DFT results

r²SCAN predicts that Hf₃NTl in Cmcm has an average volume per atom of 17.9 Å3/atom.
r²SCANh predicts that NdO₆TaTi in P312 has an average volume per atom of 13.1 Å3/atom.
Measurements on GeI2 (P-3m1) find a formation enthalpy of -77.83 kJ/mol (powder, 298 K, solution calorimetry). r²SCAN+rVV10 predicts that 1T-GeI₂ has a ΔHf of -0.31 eV per atom.
r²SCAN gives the (011̄1) surface of HMo₄N₂ in P3̄m1 a specific surface energy of 2.77 J/m2.